Calculated properties

We ran DFT (r2SCAN) on MgGeO₂ (space group No. 129) (remark: doubtful: it includes the strain energy of another functional's geometry) and found that its ΔH_f is -1.7 eV atom⁻¹.
When Mo₄SeTe₇ (space group No. 6) is calculated with vdW-DF-C09 (remark: doubtful: it includes the strain energy of another functional's geometry), the ΔH_f is -0.3 eV atom⁻¹.
We ran rigid-ion Morse (force field) on MgCo₂O₃ (space group No. 156) (remark: not the ground state) and found that its lowest optical-branch frequency at the BZ center (negative for an imaginary mode) is 80.20 cm-1.
When Rh (space group Fm-3m) is calculated with CHGNet 0.3.0 (machine-learned potential), the incompressibility is 227 GPa. In the lab, it shows a bulk modulus of 270.4 GPa (measurement temperature between 1 and 300 K).
We ran DFT (PBEsol) on Ge₉C (space group No. 8) (+3% biaxial (010) strain at constant perpendicular cell length) and found that its DOS near E_F (about ±0.2 eV) is 0.074 states/eV per atom and its average in-plane normal stress (+ tensile, − compressive) is 5.165 GPa.
When Ga₄P₃F₃ (space group No. 5) is calculated with PET-MAD-S 1.6 (machine-learned potential), the incompressibility is 56 GPa.
We ran DFT (r2SCAN) on a sheet of BN (+2.4% uniaxial strain along a shortest lattice vector, other dimensions held) and found that its lowest optical-branch frequency at the BZ center (negative for an imaginary mode) is 831.2 cm-1.
When Mn₄Co₁₁Si₅ (space group No. 166) is calculated with DFT (PBE), the unit-cell edge length a is 3.970 Å and the cell parameter along the c axis is 48.65 Å.
We ran DFT (r2SCAN) on TaSiC₂ (space group No. 156) (38% unlike-species pairs, P3m1 ordering) (remark: doubtful: it includes the strain energy of another functional's geometry) and found that its energy difference ΔE with respect to the P3m1 arrangement having 25% dissimilar-atom pairs is 52.28 meV atom⁻¹.
When Ti₄CrAlN₂ (space group No. 187) (+0.5% [0001] uniaxial strain) is calculated with MACE-MPA-0 (machine-learned potential), the cell volume per atom is 13 Å³ per atom.
When Zr₂Co₁₂P₇ (space group No. 174) is calculated with DFT (PBE), the total magnetic moment per atom is 0.3 μB/atom.
We ran Tersoff (force field) on GeSi₂ (space group No. 164) (+1.2% isotropic strain within the (0001) plane) (remark: without LO-TO splitting) and found that its top zone-centre optical mode is 513 cm-1.
We ran WC on hafnium zirconate (space group No. 115) (+1% isotropic strain within the (001) plane) and found that its cell volume per atom is 11 Å³ per atom.
When CuInW₂O₈ (space group No. 3) (+1% [001] uniaxial strain) is calculated with DFT (PBE) (remark: doubtful), the m_e* is 1.94 m₀.
When Hg₃SeTe₂ (space group No. 20) is calculated with DFT (r2SCAN), the relative energy vs. I4̄m2 ordering is -2.770 meV atom⁻¹.
When Ga₄SbN₃ (space group No. 215) is calculated with DFT (PBE), the cell volume per atom is 16 Å³ per atom.
We ran DFT (PBE) on Ta3AlC2 (space group P63/mmc) (+1% uniaxial strain along [1-100]) and found that its unit-cell edge length a is 3.123 Å, its cell parameter along the c axis is 19.23 Å, its ρ is 12.22 g cm⁻³, its mean nearest-neighbour distance is 2.311 Å, its minimum first-shell distance around C is 2.194 Å and its distance from C to its farthest first-shell neighbor is 2.232 Å. Experimentally, unstrained Ta3AlC2 (MAX phase, P63/mmc) has a = 3.09, c = 19.15 Å. Experimentally, unstrained Ta3AlC2 (P63/mmc) has a density of 12.2 g/cm³ (theoretical density from lattice parameters).
When Ge11Sn3 (space group Cm) is calculated with PET-OMAD-S (machine-learned potential), the elastic-constant Debye temperature T_D is 267.1 K.
When ScGaN₂ (space group No. 166) is calculated with DFT (PBE), the ΔH_f is -0.9 eV atom⁻¹.
We ran GFN1-xTB (tight binding) on wurtzite CuCl (space group P63mc) (+3% biaxial strain in the (0001) plane) and found that its cell volume per atom is 21 Å³ per atom. In the lab, unstrained CuCl (P63mc) shows a volume of 21.25 Å³/atom (diffraction).
When HfMo2WN2 (space group P4mm) is calculated with PET-OMat-S (machine-learned potential), the incompressibility is 276 GPa.
When ScCu₂InO₄ (space group No. 164) is calculated with DFT (PBE) (remark: without LO-TO splitting), the top zone-centre optical mode is 699 cm-1.
We ran optB88-vdW on Cd₅Se₄Te (space group No. 119) (remark: doubtful: the gap is so narrow that the bands may be inverted) and found that its m_e* is 0.03 m₀.
We ran rSCAN on GaAl₂PAs₂ (space group No. 156) (+0.75% isotropic strain within the (0001) plane) and found that its computed band gap E_g is 1.6 eV.